We ran B3LYP on Y$_{3}$Ga$_{5}$O$_{12}$ garnet and found that its incompressibility is 164 GPa. In experiments on it, the bulk modulus is 175 GPa (garnet, single crystal, from measured elastic constants, Brillouin scattering).
When CsCl-type nitinol is calculated with r²SCAN0, the incompressibility is 155 GPa. Measurements on it find a bulk modulus of 140 GPa (B2).
When cubic potassium niobate (#221) is calculated with vdW-DF2, the incompressibility is 164 GPa. Experimentally, KNbO3 (orthorhombic, Amm2) has a bulk modulus of 143 GPa (300 K, isothermal, Murnaghan fit to 12 GPa, high-pressure X-ray diffraction).
We ran BLYP on hcp magnesium (#194) and found that its incompressibility is 31 GPa. Experiment gives Mg (P63/mmc) a bulk modulus of 35.6 GPa (hcp, 298 K, annealed).
We ran r²SCAN+D3 on Ti$_{4}$AlN$_{3}$ MAX phase and found that its incompressibility is 220 GPa. As measured, it has a bulk modulus of 185 GPa (sound velocities).
When KCN (Pmmn) is calculated with HSEsol, Reuss's bound, as under hydrostatic pressure, the incompressibility is 17 GPa. In the lab, KCN (cubic, Fm-3m) shows a bulk modulus of 14.3 GPa (single crystal, 298 K, derived from single-crystal elastic constants).
When bismuth-I is calculated with r²SCAN0, Reuss's bound, as under hydrostatic pressure, the incompressibility is 21 GPa. Experiment gives Bi (R-3m) a bulk modulus of 30 GPa.
We ran rVV10 on beta-iron monoboride (#62) and found that its incompressibility is 288 GPa. In experiments on it, the bulk modulus is 248 GPa (powder, X-ray diffraction in a diamond anvil cell to 24 GPa).
We ran PET-OMat, Reuss's bound at 300 K, on a structure that the potential relaxed and DFT didn't on bcc sodium and found that its incompressibility is 6 GPa. Experimentally, Na (Im-3m) has a bulk modulus of 6.8 GPa (isothermal).
We ran revTPSS on gamma-copper(I) chloride and found that its incompressibility is 54 GPa. As measured, it has a bulk modulus of 39.8 GPa (from measured elastic constants).
When monoclinic Mg$_{7}$Si$_{4}$O$_{16}$H$_{2}$ (#5) is calculated with DFT (PBEsol), the incompressibility is 139 GPa. Experimentally, Mg1.75SiH0.5O4 (alloy, hydrous wadsleyite, Imma) has a bulk modulus of 153 GPa (single crystal, 298 K, K0' fixed at 4, X-ray diffraction).
When copper is calculated with MS2, the incompressibility is 168 GPa. Measurements on Cu (Fm-3m) find a bulk modulus of 137.8 GPa.
We ran RPA on tetragonal tetraberyllium boride (#129) (on the r2SCAN structure) and found that its incompressibility is 139 GPa. When it is measured, the bulk modulus is 132 GPa (ceramic, contains BeO and BeB2 impurities, some porosity).
When cubic BAs (F-43m) is calculated with PET-MAD, Reuss's bound at 300 K, on a structure that the potential relaxed and DFT didn't, the incompressibility is 124 GPa. As measured, it has a bulk modulus of 142 GPa (cubic, single crystal).
When Be3Al2Si6O18 (P6/mcc) is calculated with PBEsol, Reuss's bound at 300 K, on the crystal relaxed again in that, the incompressibility is 172 GPa. Experimentally, Be3Al2Si6O18 (P6/mcc) has a bulk modulus of 180 GPa (beryl, hexagonal, single crystal, single-crystal elasticity measurement).
We ran RPBE on chalcopyrite copper gallium diselenide and found that its incompressibility is 52 GPa. Measurements on it find a bulk modulus of 71 GPa (chalcopyrite).
When CuAs2O4 (P42/mbc) is calculated with r²SCAN+D3, Reuss's bound, as under hydrostatic pressure, the incompressibility is 38 GPa.
When orthorhombic samarium aluminate is calculated with BLYP, the incompressibility is 171 GPa. When SmAlO3 (Pnma) is measured, the bulk modulus is 198 GPa (orthorhombic perovskite, Brillouin scattering).
We ran vdW-DF2 on tetragonal Pb$_{2}$CsBr$_{5}$ and found that its incompressibility is 15 GPa. When Pb2CsBr5 (I4/mcm) is measured, the bulk modulus is 11.5 GPa (tetragonal layered, high-pressure diffraction).
When mullite-type PbAlO$_{4}$B is calculated with r²SCAN, Reuss's bound, as under hydrostatic pressure, the incompressibility is 77 GPa.
We ran r²SCANh on alpha-quartz-type GaAsO4 (P3121) and found that its incompressibility is 37 GPa.
We ran r2SCAN meta-GGA on L12 Al$_{3}$Li and found that its incompressibility is 71 GPa.
When hexagonal pentatitanium trisilicide is calculated with PBE0, the incompressibility is 159 GPa. Measurements on it find a bulk modulus of 140 GPa (single crystal, Hill average of elastic constants measured by resonance).
When Nb2SnC MAX phase (P63/mmc) is calculated with BEEF-vdW, the incompressibility is 158 GPa. In experiments on Nb2SnC (P63/mmc), the bulk modulus is 180 GPa (211 MAX phase, hexagonal, powder, 300 K, high-pressure synchrotron XRD in DAC).